Compound, Space group, System, experiment, Theory, Remark, Magnetic moment [μB per atom]
inverse Heusler CoMn2Si, #216, "(110) facet, 7.9 Å film", -, r²SCAN, -, 2.03
tetragonal Co2EuAs2, #139, "(101) facet, 11.1 Å film", -, GGA-PBEsol, -, 1.45
rhombohedral TiNi3ZnSiO8, #160, -, -, PBE+U, -, 0.43
Zn2Ni2TiSiO8, Imm2, -, -, GGA-PBEsol, -, 0.29
EuS, Fm-3m, "(001) surface, 11.4 Å film", -, DFT-LDA, -, 3.46
L12 Fe3Pt, Pm-3m, -, "Fe0.75Pt0.25 (alloy, Fm-3m): saturation moment per atom = 2.2 μB (magnetization)", PW91, -, 2.11
trigonal VAsBr, #156, "two-dimensional (2D) nanosheet, 1 layer", -, PBE+D3(BJ), doubtful, 0.33
orthorhombic Ni2Pt, #71, "(100) facet, 5.3 Å film", -, vdW-DF-C09, -, 0.64
trigonal CuNiCo, #156, -, -, GGA-PBE, -, 0.73
orthorhombic NiFe5, #65, "(010) facet, 3.9 Å film", -, GGA-PBE, -, 2.37
rhombohedral CoRh, #166, "(11-20) facet, 4.0 Å film", -, GGA-PBE, -, 1.35
orthorhombic Pd2CoMn, #47, "(110) facet, 6.7 Å film", -, GGA-PBE, -, 1.67